First-principles data

r²SCAN+D4 run on tetragonal U3Si finished: volume = 19 Å³/atom; vs expt.: volume 19.77 Å³/atom (diffraction)
HSE06+D3 run on cubic ZrO2 finished: volume = 11 Å³/atom; vs expt.: volume 10.99 Å³/atom (diffraction)
HSE06+D3 run on Mg48Si34O85(OH)62 (Pm) finished: isotropic shear modulus = 41.9 GPa, isotropic Young's modulus = 105 GPa, isotropic Poisson's ratio = 0.255, elastic constant C11 = 105 GPa, elastic constant C12 = 17.5 GPa, elastic constant C13 = 20.4 GPa
RPBE run on NiPS3 (C2/m) (remark: it relaxed far from the starting structure) finished: lattice constant a = 5.906 Å, lattice constant b = 10.224 Å, lattice constant c = 8.639 Å, cell angle β = 108.05 degrees; vs expt.: a = 5.81 Å (on the paper's own axes)
DFT (r2SCAN) run on calcite CaCO3 (R-3c) finished: formation energy = -2.4 eV/atom; vs expt.: formation enthalpy -2.5032 eV/atom (298 K)
r²SCAN0 run on rock-salt EuO finished: calculated band gap = 1.2 eV; vs expt.: optical gap 1.11 eV (298 K, optical absorption)
DFT (r2SCAN) run on FeCr2O4 (Fd-3m) finished: cohesive energy = 5.42 eV per atom
mBJ run on wolframite InTaO4, on the r2SCAN structure finished: calculated band gap = 5.2 eV
MS2 run on C15 LaRu2 (Fd-3m) finished: volume = 18 Å³/atom; vs expt.: volume 19.10 Å³/atom (diffraction)
r²SCANh run on fluorite-type AuIn2 finished: volume = 23 Å³/atom; vs expt.: volume 22.91 Å³/atom (diffraction)
optB88-vdW run on Mo (Im-3m) finished: isotropic shear modulus = 115 GPa, isotropic Young's modulus = 301 GPa, isotropic Poisson's ratio = 0.309, elastic constant C11 = 461 GPa, elastic constant C12 = 164 GPa, elastic constant C13 = 164 GPa; vs expt.: shear modulus 116 GPa (bcc), Young's modulus 331 GPa (wire), Poisson's ratio 0.293 (bcc), C11 450 GPa (bcc), C12 172.4 GPa (bcc, single crystal, 298 K)
AM05 run on InAlP2 (I-42d) finished: formation energy = -0.4 eV/atom